Task: estimate the HISS result for W$_3$VCrN$_5$ (R3m, no. 160) (using the Nb$_3$VCrN$_5$ cell parameters).
Answer: density of states within about 0.2 eV of the Fermi level 0.350 states/eV per atom

Task: estimate the DD-PBE0 result for C16H22Br6F2N2Sn (P-1).
Answer: computed band gap 3.99 eV
In the lab, C16H22Br6F2N2Sn (P-1) shows an optical gap of 2.58 eV.

Task: estimate the PET-OMat-S (machine-learned potential) result for BaCoRhP$_2$ (I-4m2, no. 119).
Answer: lowest optical phonon at the zone centre (negative if imaginary) 83.47 cm⁻¹

Task: estimate the DFT (PBEsol) result for Sr2NiTeO6 (Immm) (spins parallel).
Answer: computed band gap 0.00 eV
Experimentally, Sr2NiTeO6 (C2/m) has a band gap of 3.97 eV (powder, diffuse reflectance).

Q: What does r²SCAN+rVV10 give for Hf$_4$NbS$_8$Te$_2$ (P3m1, no. 156)?
A: The formation energy is -1.57 eV/atom.

Q: What does MACE-MPA-0 (machine-learned potential) give for TaCu (P4/nmm) (remark: without LO-TO splitting)?
A: The highest zone-center phonon frequency is 206 cm-1.

Task: estimate the WC result for MoSi2-type Zr$_2$Pd (I4/mmm, no. 139).
Answer: computed band gap 0.00 eV

Q: What does DFT (PBEsol) give for Zr$_3$GeN (Cmcm, no. 63)?
A: The elastic Debye temperature is 473.8 K.

Task: estimate the DFT (PBEsol) result for Pt$_9$AuSn$_2$ (P4/mmm, no. 123) (under biaxial strain of +1% in the (001) plane).
Answer: volume 16.0 Å³/atom

Task: estimate the DFT-LDA result for Ti$_4$CrMoNi$_2$ (P4/mmm, no. 123).
Answer: formation energy -0.27 eV/atom

Q: What does DFT (r2SCAN) give for Li$_2$CdSiS$_2$Se$_2$ (Cc, no. 9) (under biaxial strain of -1.5% in the (001) plane)?
A: The volume is 21.7 Å³/atom.

Q: What does BLYP give for SnHg$_3$S$_4$ (P-43m, no. 215)?
A: The hole mass (harmonic mean over directions) is 0.962 m_e, the shear modulus (Hill average) is 6.28 GPa, the Young's modulus (Hill average) is 17.84 GPa, the elastic constant C11 is 46.49 GPa and the elastic constant C12 is 32.78 GPa.

Q: What does DFT (PBEsol) give for Ag4Cd2SiGeS8 (Pm)?
A: The hole mass (harmonic mean over directions) is 0.568 m_e.

Q: What does hybrid DFT (HSE06) give for Ca5In4Al (P4/mmm) (on the lattice of Ca5Mg4Al)?
A: The density of states within about 0.2 eV of the Fermi level is 0.390 states/eV per atom.

Task: estimate the hybrid DFT (HSE06) result for HfNbAg (I4mm, no. 107) (using the HfZrAg cell parameters).
Answer: density of states within about 0.2 eV of the Fermi level 1.054 states/eV per atom and mean Fermi velocity 3.913 10⁵ m/s

Q: What does DFT (r2SCAN) give for Fe$_6$CdSi (R-3m, no. 166)?
A: The density is 7.832 g/cm³, the mean distance to the nearest neighbour is 2.395 Å, the lattice constant a is 4.164 Å, the lattice constant c is 20.15 Å and the mean distance from the Cd site to its 14 nearest neighbours is 2.758 Å.